Computed values

crystal & space group & system & theory & remark & ω_max(Γ) [cm⁻¹] & experiment \\
\hline
niobium(III) nitride & Fm-3m & - & PBEsol & without LO-TO splitting & 406 & - \\
baddeleyite-type hafnium(IV) oxide & - & - & PBEsol & without LO-TO splitting & 768 & highest zone-centre phonon = 773 cm⁻¹ (Raman scattering) \\
ordered Sn0.2Si0.8C & R3m & under 3 GPa pressure & PET-MAD-S 1.6 (machine-learned potential) & without LO-TO splitting & 943 & - \\
SnGeO2 & P4/nmm & +0.75% biaxial strain in the (001) plane & rVV10 & without LO-TO splitting & 499 & - \\
zinc silicon nitride & P3m1 & -0.75% (0001) biaxial strain & PET-OMat-S (machine-learned potential) & without LO-TO splitting & 982 & - \\
zinc germanium dinitride & R3m & - & RPBE & without LO-TO splitting & 716 & ZnGeN2 (Pna21): highest zone-centre phonon = 785.9 cm⁻¹ (single crystal, polarized micro-Raman) \\
TaSiC2 & P3m1 & - & PET-OMAD-S (machine-learned potential) & without LO-TO splitting & 823 & - \\
trigonal caesium antimony bromide & P-3m1 & uniaxial strain ε = +1% along [1-100] & PBE & without LO-TO splitting & 197 & unstrained Cs3Sb2Br9 (layered vacancy-ordered perovskite, P-3m1): highest zone-centre phonon = 210 cm⁻¹ (powder, 300 K, Raman spectroscopy) \\